DFT results

At the r2SCAN meta-GGA level, a (100) slab of tetragonal LiFeP [P4/nmm, no. 129] (3.7 Å film) (remark: doubtful) shows a WF of 3.93 eV.
At the GGA-PBEsol level, a (100) slab of tetragonal SrAl4 [I4/mmm, no. 139] (8.8 Å film) shows a WF of 3.79 eV. As measured, SrAl4 (body-centred tetragonal, I4/mmm) has a work function of 3.05 eV (film, (001) face, UPS secondary electron cutoff).
At the PW91 level, a thin (010)-oriented layer of PtZnGa8 (about 12 Å thick (on the ordered crystal's own axes), with Si for the outermost Ga) shows a WF of 4.54 eV.
At the GGA-PBEsol level, neutral antisite bismuth on the tellurium sublattice (Bi_Te) (next to 3 Bi) in a sheet of GeBiSbTe4 (28-atom cell) (remark: doubtful) shows a WF of 5.11 eV.
At the PBE+rVV10L level, a (110) film of NaBi (about 12 Å thick ({100} on the underlying cubic axes), with Cd for the outermost Na) shows a WF of 4.37 eV.
According to DFT-LDA, a (010) slab of orthorhombic PtGe2 [Pnnm, no. 58] (9.3 Å film) has a WF of 4.93 eV.
According to GGA-PBE, a thin (110)-oriented layer of CoFe (about 10 Å thick) has a WF of 4.84 eV.
According to HSE06 hybrid DFT, a free-standing 2D crystal of graphite (C) [P63/mmc, no. 194] (1 layer) (remark: doubtful) has a WF of 4.26 eV. Experiment gives C (graphene, P63/mmc) a work function of 4.5 eV (monolayer, UPS).
At the GGA-PBE level, a (110) slab of tetragonal ordered Zr0.5Ti0.5N [P4/mmm, no. 123] (4.5 Å film) shows a WF of 2.54 eV.
At the PBE+D3(BJ) level, a free-standing 2D crystal of hexagonal ZnIn2S4 [P63mc, no. 186] (1 layer) (remark: doubtful) shows a WF of 6.49 eV.
At the r2SCAN+rVV10 level, a sheet of NbMoS4 [C2/m] (1 layer) shows a WF of 6.19 eV.
According to GGA-PBEsol, tin substituting for gallium (Sn_Ga) in a sheet of GaAlO3 (1 in 7) (remark: doubtful) has a WF of 7.10 eV.
At the GGA-PBE level, a (100) slab of monoclinic ordered ZrSi1.5Ge0.5 [C2, no. 5] (9.0 Å film) shows a WF of 3.93 eV.
According to DFT-LDA, arsenic substituting for selenium (As_Se) (next to 1 Bi and 2 Sb) in a sheet of BiSbSe2Te (1 in 8) (remark: doubtful) has a WF of 5.66 eV.
According to WC, a (110) slab of tetragonal TiAg [P4/nmm, no. 129] (4.0 Å film) has a WF of 3.61 eV.
At the r2SCAN meta-GGA level, a (100) slab of monoclinic Sc2In2AlN5 [C2/m, no. 12] (13.7 Å film) shows a WF of 5.18 eV.
According to AM05, a (100) slab of monoclinic HfNb3Ti2C6 [C2/m, no. 12] (13.3 Å film) has a WF of 3.70 eV.
At the GGA-PBEsol level, a thin (100)-oriented layer of ordered W0.5Mo0.5Si2 (about 8 Å thick ({001} on the underlying tetragonal axes)) shows a WF of 4.52 eV.
According to GGA-PBE, a (110) slab of tetragonal ordered Nb0.5Ta0.5C [P4/mmm, no. 123] (8.9 Å film) has a WF of 3.62 eV.
At the DFT-LDA level, a thin (100)-oriented layer of SrSi (about 9 Å thick, with Sc for the outermost Sr) shows a WF of 4.10 eV.
According to GGA-PBEsol, a thin (110)-oriented layer of Au3CuIn2 (about 8 Å thick) has a WF of 4.57 eV.
At the GGA-PBE level, the (110) surface of Co2PtPd [Pmmm] (4.4 Å film) shows a WF of 5.12 eV.
According to GGA-PBE, a (110) slab of B2 W0.5Mo0.5 [Pm-3m, no. 221] (17.9 Å film) has a WF of 4.68 eV.
According to GGA-PBEsol, a (11-20) slab of rhombohedral PbSiGe2 [R3m, no. 160] (8.3 Å film) has a WF of 4.60 eV.